With DFT (r2SCAN), we obtain for Sr3Sc2O6 [I4/mmm, no. 139] a volume of 15 Å³ per atom.

Calculations on CdC2N2H10Cl4 [P21/c, no. 14] with r2SCAN+D4 yield a volume of 12 Å³ per atom. In experiments on it, the volume is 12.13 Å³/atom (298 K, diffraction).

Calculations on pyrochlore Y2Ti2O7 [Fd-3m, no. 227] with hybrid DFT (HSE06) yield a volume of 12 Å³ per atom. In experiments on Y2Ti2O7 (Fd-3m), the volume is 11.70 Å³/atom (293 K, diffraction).

With DFT (r2SCAN), we obtain for LaNiSn2 [Cmcm, no. 63] a volume of 24 Å³ per atom.

Calculations on Sr24Sb8(BTeO2)(BO3)7 [Amm2, no. 38] with r2SCANh yield a volume of 22 Å³ per atom.

With DFT (r2SCAN), we obtain for Ti4TaIr [C2/m, no. 12] a volume of 16 Å³ per atom.

With hybrid DFT (HSE06), we obtain for Ca23Ge4AsO32 [P1, no. 1] a volume of 14 Å³ per atom.

With r2SCANh, we obtain for Al2Te4O11 [P21, no. 4] (ISPIN = 1) a volume of 14 Å³ per atom.